DFT results

triclinic Cu3Cr2O8 (P-1, no. 2)
functional: r2SCAN+U
magnetization: 0.076 T

rhombohedral barium stannate (R-3m, no. 166)
functional: r²SCAN
effective mass of conduction electrons within the a–b plane: 0.33 m0
electron effective mass along [001]: 0.37 m0
experiment: BaSnO3 (Pm-3m): electron mass = 0.35 m_e (film, 9e+19 carriers per cm³, La-doped, heteroepitaxial on SrTiO3, IR spectroscopy); BaSnO3 (cubic perovskite, Pm-3m): electron mass = 0.19 m_e (doped, film, 300 K, FTIR free carrier absorption with Hall carrier concentration)

cubic lanthanum gallate (Pm-3m, no. 221)
functional: r²SCAN
Ga 4p PDOS per atom integrated over occupied states: 0.7
mean energy of the filled gallium 4p states measured from the valence band edge: -3.69 eV
O 2p PDOS per atom integrated over occupied states: 4.9
mean energy of the filled oxygen 2p states measured from the valence band edge: -1.86 eV

orthorhombic Sc3Ru4Al (Pmmm, no. 47)
functional: r²SCAN
Sc 3d contribution to N(EF) in states per eV per Sc atom: 0.31
Ru 4d contribution to N(EF) in states per eV per Ru atom: 1.06
Al 3p contribution to N(EF) in states per eV per Al atom: 0.25